DFT results

[r2SCAN+rVV10] NiNb3F18 [P-3c1]: volume = 12.7 Å³ per atom
[DFT (r2SCAN)] Li5Hf13N16 [P2/m]: formation energy = -1.74 eV per atom
[DFT (r2SCAN)] MgHf4N2S4(11-1) surface [P2/m]: work function = 3.92 eV
[an optimally tuned hybrid with spin-orbit coupling] CdCl2 (cadmium(II) chloride) [R-3m]: calculated band gap = 6.50 eV [experimental value: band gap 6.4 eV (single crystal, near-normal-incidence reflectance)]
[r2SCAN+rVV10] NbSe3Br [C2/m]: calculated band gap = 0.57 eV
[r2SCAN, of the electrons alone, at long wavelengths] NaSiO(OH)3 [R-3]: refractive index = 1.515, birefringence = 0.014
[DFT (r2SCAN)] Heusler LaCu2In: density = 7.86 g/cm³, energy above competing phases = 67 meV/atom, cohesive energy = 3.82 eV/atom, states at Fermi level = 0.35 per eV per atom
[DFT (r2SCAN)] Zn9C8H12Cl18 [C2]: net magnetic moment = 0.00 μB per atom
[r2SCAN+rVV10] PbICl (lead chloride iodide) [Pnma]: formation energy = -1.10 eV per atom
[DFT (r2SCAN)] Ca2MgN2(021) surface [Cmc21] (remark: may be polar): surface energy = 1.27 J/m²
[r2SCAN+rVV10] UO2(SO4) (uranyl sulfate) [P-1]: exfoliation energy = 14.0 meV/Å²
[PET-MAD, in a cluster expansion on structures that the potential relaxed and DFT didn't] HfTi2N3 [C2/m], pair: Hf Ti: share of antisites at 1000 K by a learned potential's cluster expansion = 66.7 %, ordering energy by a learned potential's cluster expansion = 1 meV per atom
[DFT-PBEsol] LiSr2(SO4)2(OH) [P1]: density = 3.42 g/cm³, energy above competing phases = 31 meV/atom
[hybrid DFT (HSE06)] LuWO5 [C2/c]: formation energy = -2.40 eV per atom
[r2SCAN+D4] HfMo6S14Br6Cl6 [R-3m]: volume = 25.6 Å³ per atom
[DFT (r2SCAN)] MnBe2P2 [P-3m1], anion: P: energy of hydrolysis to PH3 = -2.77 eV per H₂O
[DFT (r2SCAN)] Ba2PtAu2 [Cmce], (112) surface (remark: perhaps lowered by a distortion): surface energy = 0.57 J/m²
[r2SCAN+rVV10] La22EuThCu24Bi32 [I-4]: density = 9.63 g/cm³, energy above competing phases = 11 meV/atom, cohesive energy = 4.30 eV/atom
[DFT (r2SCAN)] Pb2ZrO6 [P42/mnm], (101) surface: surface energy = 1.12 J/m²
[hybrid DFT (HSE06)] Mg3Al4O9 [P-1]: formation energy = -3.03 eV per atom
[DFT (r2SCAN)] KHf3N4 [R-3m]: bulk modulus = 164 GPa
[DFT (r2SCAN)] Ba16AgHf3O24(10-1) surface [P-1]: surface energy = 0.70 J/m²
[hybrid DFT (HSE06)] Lu2Hf2O7 (lutetium hafnate) [C2/m]: calculated band gap = 5.26 eV
[r2SCAN+D4] Pt2GaGeSe8 [C2/m]: bulk modulus = 51 GPa